Calculated properties

According to PET-MAD-S 1.6 (machine-learned potential), HfSnGeSi3N8 [Pm] has a volume of 12.5 Å³/atom.

At the PBE+D3(BJ) level, BiSbSe3 [R3m] ([11-20] axis strained uniaxially by -1.5%) shows a volume of 27.1 Å³/atom.

At the PET-OMAD-S (machine-learned potential) level, ordered W0.25Mo0.75N [C2/m] (+0.75% biaxial strain parallel to (001)) shows a volume of 9.9 Å³/atom.

At the RPBE level, Mg3Zn3SSe5 [P3m1] shows a volume of 25.7 Å³/atom.

As measured, unstrained Ti3Pt (Pm-3n) has a volume of 15.91 Å³/atom (diffraction). According to MEAM (force field), Ti3Pt [Pm-3n] (+3% uniaxial strain along [111]) has a volume of 16.6 Å³/atom.

Measurements on SrSi2 (P4332) find a volume of 23.26 Å³/atom (diffraction). According to PET-OMat-S (machine-learned potential), strontium disilicide [P4_332] has a volume of 23.5 Å³/atom.

At the PET-MAD-S 1.6 (machine-learned potential) level, ordered Sn0.25Ge0.375Si0.375 [Cm] ([100] axis strained uniaxially by -2.4%) shows a volume of 24.3 Å³/atom.

In the lab, Sc (P63/mmc) shows a volume of 24.81 Å³/atom (diffraction). At the PBEsol level, scandium [Im-3m] shows a volume of 23.6 Å³/atom.